## PbSrSn2O6 (space group Fm-3m)
DFT (r2SCAN) results
volume: 13.5 Å³/atom

## ordered Si0.5Ge0.5 (space group Ama2, No. 40), under uniaxial strain of +1.6% in the [100] direction
GFN1-xTB (tight binding) results
volume: 23.3 Å³/atom

## CrFeCl4 (space group Cm, No. 8), (001) plane strained biaxially by -1.2%
DFT (LDA) results
volume: 18.8 Å³/atom

## Na2CuF4 (space group P2_1/c, No. 14), under uniaxial strain of +1% in the [010] direction
SevenNet-l3i5 (machine-learned potential) results
volume: 12.8 Å³/atom
observed: unstrained Na2CuF4 (P21/c): volume = 12.26 Å³/atom (diffraction)

## ordered Mg0.5Zn0.5Se (space group R3m, No. 160)
DFT (PBE) results
volume: 25.2 Å³/atom

## W2MoReS8 (space group Pmm2), +1.5% uniaxial strain along [100]
PBE+D3(BJ) results
volume: 17.4 Å³/atom

## BiIn3O6 (space group R3), +2% biaxial strain in the (0001) plane
DFT (LDA) results
volume: 13.6 Å³/atom

## Li2RhGaO4 (space group P-3m1, No. 164)
DFT (PBE) results
volume: 11.7 Å³/atom

## VHfCN (space group R3m, No. 160)
DFT (PBE) results
volume: 10.5 Å³/atom

## rocksalt lithium chloride, under uniaxial strain of +1.6% in the [001] direction
DFT (PBE) results
volume: 17.2 Å³/atom
observed: unstrained LiCl (Fm-3m): volume = 17.00 Å³/atom (diffraction)

## TiBiFe2O6 (space group R3)
DFT (PBEsol) results
volume: 11.3 Å³/atom

## MgNi3O4 (space group R-3m, No. 166), under an applied pressure of 3 GPa
rigid-ion Morse (force field) results
volume: 9.1 Å³/atom

## LuYbAl2O6 (space group P-3m1, No. 164)
MACE-MPA-0 (machine-learned potential) results
volume: 11.6 Å³/atom

## Sc3InN4 (space group R-3m), +2.4% uniaxial strain along [1-100]
PET-OMat-S (machine-learned potential) results
volume: 12.1 Å³/atom

## ZrSi2N4 (space group Pm, No. 6), under uniaxial strain of -2.4% in the [010] direction
PET-OMat-S (machine-learned potential) results
volume: 12.2 Å³/atom

## TiWSi4 (space group Cmmm, No. 65)
DFT (PBE) results
volume: 14.0 Å³/atom

## YGaAl2O6 (space group R32, No. 155)
DFT (LDA) results
volume: 9.4 Å³/atom

## famatinite-type Cu3AsSe4
DFT (r2SCAN) results
volume: 21.4 Å³/atom

## double perovskite Na2LiAlH6
PET-OMAD-S (machine-learned potential) results
volume: 9.7 Å³/atom

## BaYAgCuO5 (space group P4mm)
PET-OMat-S (machine-learned potential) results
volume: 14.0 Å³/atom

## WVO4 (space group Cmmm)
DFT (LDA) results
volume: 10.0 Å³/atom

## Cu3Se2 (space group P4mm, No. 99)
WC results
volume: 16.3 Å³/atom
observed: Cu3Se2 (P-421m): volume = 17.56 Å³/atom (diffraction)

## PbSi5C3Ge3 (space group P3m1, No. 156)
GFN1-xTB (tight binding) results
volume: 17.7 Å³/atom

## Co2PtIrSi4 (space group Pm, No. 6)
PET-OMat-S (machine-learned potential) results
volume: 13.3 Å³/atom